[r²SCAN] Pt3Se2 in R32: cell volume per atom = 18.8 Å³/atom
[HSE06] Au4Si in I-42m, -3% uniaxial strain along [110]: mean density of states in a window of roughly ±0.2 eV centred on E_F = 0.094 states/eV per atom, total energy per atom referenced to zero strain = 2.293 meV/atom, uniaxial normal stress (compression negative) = -1.426 GPa
[DD-RSH-CAM] chalcopyrite ZnSiP2 in I-42d, +0.5% biaxial strain in the (001) plane: computed bandgap = 1.90 eV [experimental value: ZnSiP2 (chalcopyrite, I-42d): band gap = 2.1 eV (earlier experiments on single crystals)]
[PBEsol] SnGeO4 in I-4m2, +2% biaxial strain in the (001) plane, other dimensions held: computed smallest direct gap = 1.526 eV
[r²SCAN] LuAl in Pm-3m, -1.6% uniaxial strain along [001]: cell volume per atom = 21.2 Å³/atom
[r2SCAN+D3(BJ)] W2Ti2S7Se in P3m1, +1.5% biaxial strain in the (0001) plane: mean density of states in a window of roughly ±0.4 eV centred on E_F = 0.278 states/eV per atom, total energy per atom referenced to zero strain = 6.661 meV/atom, mean in-plane stress σ_∥ (positive = tensile) = 3.665 GPa
[MACE-MPA-0 (machine-learned potential)] alpha-V2O5, +4.5% uniaxial strain along [010], other dimensions held (remark: doubtful: it relaxed to a cell whose proportions differ from the given one's by over 8%): frequency of the lowest Γ-point optical mode (negative values denote imaginary frequencies) = 64.62 cm^-1
[r²SCAN] Hg8S3SeTe4 in P3m1: E_f = -0.17 eV atom⁻¹
[HSE06] CsRbTeF6 in P3, +1% biaxial strain in the (0001) plane: computed bandgap = 6.29 eV
[HSE06+D3] Bi4P2Se3 in P-3m1: frequency of the lowest Γ-point optical mode (negative values denote imaginary frequencies) = 18.26 cm^-1
[PBEsol] Rb4HCl2Br in P2/m: E_f = -1.49 eV atom⁻¹
[PBEsol] W2Rh3Zn in P4/mmm: E_f = -0.29 eV atom⁻¹
[evGW0@r2SCAN] cristobalite-type BAsO4 in I-4, +1.2% biaxial strain in the (110) plane: computed bandgap = 8.35 eV
[r²SCAN] MgPtNiZn in I-4m2: cell length a = 3.989 Å, c-axis length = 6.878 Å, calculated density = 10.42 g/cm³, average nearest-neighbor distance = 2.633 Å
[r²SCAN] SrZn2Cl5F in Cm: conduction-band effective mass = 0.56 m₀
[HSE06] Zn4SSeTe2 in Amm2: E_f = -0.72 eV atom⁻¹
[SevenNet-0 (machine-learned potential)] chalcopyrite-type ZnGeP2: frequency of the lowest Γ-point optical mode (negative values denote imaginary frequencies) = 89.81 cm^-1
[PET-OMat-S (machine-learned potential)] SrMgMnPt2 in I-4m2 (remark: not the ground state): Hill-averaged shear modulus G_H = 30.30 GPa, Hill-averaged Young's modulus = 80.56 GPa, elastic modulus C11 = 104.6 GPa, elastic modulus C12 = 57.62 GPa, elastic modulus C13 = 64.70 GPa, elastic modulus C33 = 133.2 GPa
[r²SCAN] Zn2SSe in I-42d, +1% biaxial strain in the (110) plane: frequency of the lowest Γ-point optical mode (negative values denote imaginary frequencies) = 80.16 cm^-1
[HISS] Li6YLuAs4 in C2/m: computed smallest direct gap = 0.923 eV
[PBEsol+D3(BJ)] BaSrCu2P2 in P-3m1: cell volume per atom = 20.5 Å³/atom
[PET-OMat-S+D3(BJ) (machine-learned potential)] YHgNS in R-3m: E_f = -0.64 eV atom⁻¹
[PET-OMAD-S (machine-learned potential)] Mg4TaNbN6 in C2: cell volume per atom = 12.2 Å³/atom
[r²SCAN] WFe2ScN in P4/mmm: E_f = -0.08 eV atom⁻¹
[r2SCANh] MgPb3Sn2S6 in P3m1, on the lattice of MgPb3Sn2Se6: computed bandgap = 1.50 eV
[GW (G0W0 from r2SCAN)] 2H-YCuO2 in P63/mmc: computed smallest direct gap = 3.728 eV
[LDA] ZrNBr in R-3m: cell volume per atom = 17.9 Å³/atom [experimental value: ZrNBr (Pmmn): volume = 21.37 Å³/atom (diffraction)]
[r2SCAN+D3(BJ)] NbMoSe3Te in P3m1, -3% biaxial strain in the (0001) plane, other dimensions held (remark: without LO-TO splitting): highest optical phonon frequency at Γ = 322 cm^-1
[PET-OMat-S (machine-learned potential)] Y2Mn2FeCoGe4 in C222: cell volume per atom = 16.6 Å³/atom
[HSE06] BaSr2Cd2O5 in C2/m: E_f = -1.99 eV atom⁻¹
[HISS+SOC] Zn2SnTe3Se in Cm: hole effective mass m_h* harmonically averaged over directions = 0.227 m₀, ΔE_mix vs. P-42m Zn2SnSe4 and P-42m Zn2SnTe4 = 11.87 meV/atom
[HISS] gupeiite (Fe3Si), -2.4% uniaxial strain along [001], other dimensions held (remark: doubtful; without LO-TO splitting): highest optical phonon frequency at Γ = 349 cm^-1